With GGA-PBEsol, we obtain for Hg3Zn3Se3STe2 (Cm) a polycrystalline transverse sound velocity of 1.653 km s⁻¹ and a Debye temperature from elastic wave velocities of 184.9 K.
With HSE06, we obtain for Ga₃AlN₃As (No. 160) (lattice fixed to that of Ga₃AlN₃P) a calculated band-gap energy of 0.40 eV.
With PBEsol+SOC, we obtain for IrPdO₄ (No. 65) a magnetic moment of 0.07 μ_B/atom.
Calculations on In4GaP5 (I-4) with r²SCAN yield a min. optical phonon freq. at Γ (imag. as negative) of 80.25 1/cm, an isotropic average of the lattice thermal conductivity tensor at room temperature of 38.74 W/mK, a 300 K lattice thermal conductivity (LTC) transverse to the c axis of 39.06 W/mK, a c-axis κ_lat at room temperature of 38.10 W/mK and a mean phonon thermal conductivity κph at room temperature, excluding phonon-isotope scattering of 39.19 W/mK.
Calculations on ordered RaSr₀.₅Ca₀.₅Br₄ (No. 12) (+2% [010] uniaxial strain) with HSE06 yield a volume per atom of 36.8 A^3/atom.
With r²SCAN, we obtain for YSc2GaN4 (Cmmm) (-0.8% biaxial strain in the (001) plane) a min. optical phonon freq. at Γ (imag. as negative) of 79.10 1/cm.
Calculations on ScZrTaO₆ (No. 102) (biaxially strained by +2.4% in the (001) plane) with HSE06 yield a min. optical phonon freq. at Γ (imag. as negative) of 54.72 1/cm.
Calculations on ReO3-type tungsten trioxide with HSE06 yield a calculated band-gap energy of 1.74 eV. Experimentally, WO3 (P21/c) has a band gap of 2.7 eV.
With GGA-PBEsol, we obtain for MgLa (No. 129) a density ρ of 4.678 g/cm3, a mean distance to the closest neighbouring atom of 3.277 Å, a lattice constant a of 3.542 Å, a lattice constant c of 9.237 Å and a Mg-site bond length averaged over the 12 nearest neighbours of 3.365 Å.
Calculations on Ni3In2Bi (P-6m2) with r²SCAN yield a formation enthalpy of -0.10 eV/atom.
Calculations on BeCuAgGeSe₄ (No. 82) with r2SCAN+rVV10 yield a volume per atom of 21.4 A^3/atom.
Calculations on MoPt₂Ag (No. 123) with GGA-PBEsol yield a (ρλ)_avg over directions of 9.412 10⁻¹⁶ Ω m², an ab-plane ρ × λ of 8.786 10⁻¹⁶ Ω m², a ρ0 × λ (∥ c) of 10.98 10⁻¹⁶ Ω m², a Hill-averaged Poisson ratio of 0.311, a polycrystalline P-wave velocity of 4.685 km s⁻¹ and a polycrystalline transverse sound velocity of 2.453 km s⁻¹.
With BEEF-vdW, we obtain for CsLaMo₂O₈ (No. 164) a Voigt–Reuss–Hill shear modulus of 10.22 GPa, an aggregate Young's modulus Y (VRH) of 25.23 GPa, an elastic modulus C11 of 43.88 GPa, an elastic modulus C12 of 21.75 GPa and an elastic modulus C13 of 6.98 GPa.
Calculations on Ta₂Cu (No. 140) with MS-PBEl yield a mean density of states in a window of roughly ±0.2 eV centred on EF of 0.696 states/eV per atom.
With CHGNet 0.3.0+D3(BJ) (machine-learned potential), we obtain for ordered SnS₁.₅Se₀.₅ (No. 2) (+1.6% (100) biaxial strain, out-of-plane dimension fixed) (remark: without LO-TO splitting) a highest Γ-point phonon frequency of 264 1/cm.
Calculations on MgTi₂Au₃ (No. 123) with r2SCAN+D3(BJ) yield a volume per atom of 16.8 A^3/atom.
With PET-OMat-S (machine-learned potential), we obtain for Sb₂S₂Se (No. 58) a bulk modulus B0 of 28 GPa.
With PET-MAD-S 1.6 (machine-learned potential), we obtain for TaIr₂Cu (No. 139) (biaxially strained by -0.8% in the (001) plane) an E_strain of 0.895 meV/atom and a mean in-plane normal stress in the tension-positive convention of -1.147 GPa.
Calculations on TiNi₂Ge (No. 194) with GGA-PBEsol yield an electrical resistivity at 300 K of 36.8 uOhm cm.
With PET-OMAD-S (machine-learned potential), we obtain for scandium monoselenide (ScSe) (No. 194) a volume per atom of 19.9 A^3/atom. Measurements on ScSe (Fm-3m) find a volume of 20.09 Å³/atom (diffraction).
With GGA-PBEsol, we obtain for La₆Al₂O (No. 225) a volume per atom of 27.2 A^3/atom.
With evGW0@r2SCAN, we obtain for ZnAl₄As₄Se (No. 160) a calculated band-gap energy of 2.32 eV.
Calculations on BaLi₂SiTe₃Se (No. 8) with vdW-DF2 yield a formation enthalpy of -1.03 eV/atom.
Calculations on Co₄NbV₃ (No. 139) with r²SCAN yield a min. optical phonon freq. at Γ (imag. as negative) of 91.50 1/cm.
With HSE06, we obtain for Sr₃SSe₂ (No. 164) (+1% [1-100] uniaxial strain) an average lateral strain of -0.249 %.
With r²SCAN, we obtain for Ca2La4CoNi3 (Cm) (+2% biaxial strain in the (001) plane) a min. optical phonon freq. at Γ (imag. as negative) of 43.06 1/cm.
With PET-OMAD-S (machine-learned potential), we obtain for ScMo₂B₄ (No. 71) a volume per atom of 9.8 A^3/atom.
Calculations on K₂TlCl₃ (No. 71) with AM05 yield a formation enthalpy of -1.59 eV/atom.
With AFQMC, we obtain for CsBH4 (F-43m) a cohesive energy Ec of 3.159 eV/atom.
With r²SCAN, we obtain for gallium nitride (GaN) (shear strain of +2.25% between the [11-20] and [1-100] directions) a mean distance to the closest neighbouring atom of 1.942 Å, a shortest Ga nearest-neighbour distance of 1.942 Å and a maximum distance from Ga to its first-shell neighbors of 1.953 Å.
With r2SCAN50, we obtain for Al₂AsPSe₆Te₂ (No. 1) (lattice fixed to that of Ga₂AsPSe₆Te₂) a calculated Eg (direct) of 3.404 eV.
With r2SCAN+rVV10, we obtain for cubic spinel cadmium indate (biaxially strained by +1.2% in the (111) plane) a calculated Eg (direct) of 1.556 eV.